Computed values

- α-quartz silica in P3221, +3.6% biaxial strain in the (0001) plane: HSE06@PBE calculated lowest direct band-gap energy E_dir 7.801 eV; vs observed: unstrained SiO2 (P42/mnm): optical gap = 8.75 eV (single crystal, 290 K, optical absorption threshold)
- GaAlSb2 in R3m, at 0.5 GPa: HSE06@PBE calculated lowest direct band-gap energy E_dir 0.715 eV
- CdScInO4 in R3m, +1.5% uniaxial strain along [0001]: RPBE calculated lowest direct band-gap energy E_dir 1.300 eV
- Ga2AlP3 in P3m1: HSE06@PBE calculated lowest direct band-gap energy E_dir 2.819 eV
- HFeO2 in P-1, at 6 GPa: DFT-HSE06 calculated lowest direct band-gap energy E_dir 3.430 eV, largest atomic spin magnetic moment 4.151 Bohr magnetons; vs observed: HFeO2 (goethite, Pnma) at ambient pressure: ordered moment = 3.8 μB (for Fe)
- CaHfO2S in P4/mmm, at 6 GPa: DFT-r2SCAN calculated lowest direct band-gap energy E_dir 3.226 eV
- Mg2LaTe3F in P-6m2, +2.4% biaxial strain in the (0001) plane: PBE0@PBE calculated lowest direct band-gap energy E_dir 3.187 eV
- Lu2GaScO6 in P-6m2: vdW-DF2 calculated lowest direct band-gap energy E_dir 2.924 eV
- gamma-gallium selenide in R3m, +1.5% biaxial strain in the (0001) plane, other dimensions held: PBEsol0 calculated lowest direct band-gap energy E_dir 1.693 eV; vs observed: unstrained GaSe (R3m): band gap = 2.0 eV
- ordered Ga1.5Al0.5O3 in R3, -0.75% uniaxial strain along [0001]: GLLB-SC calculated lowest direct band-gap energy E_dir 5.842 eV; vs observed: Ga1.5Al0.5O3 (alloy, monoclinic beta, C2/m): band gap = 5.15 eV (film, XPS energy loss onset)
- InGaN2 in P3m1: r2SCANh calculated lowest direct band-gap energy E_dir 1.329 eV; vs observed: In0.5Ga0.5N (alloy, wurtzite, P63mc): band gap = 1.75 eV (film, 295 K, optical absorption)
- ordered In0.5Ga0.5P in P3m1, at 6 GPa: HSE06@PBE calculated lowest direct band-gap energy E_dir 1.586 eV; vs observed: In0.5Ga0.5P (alloy, F-43m) at ambient pressure: band gap = 1.85 eV (direct)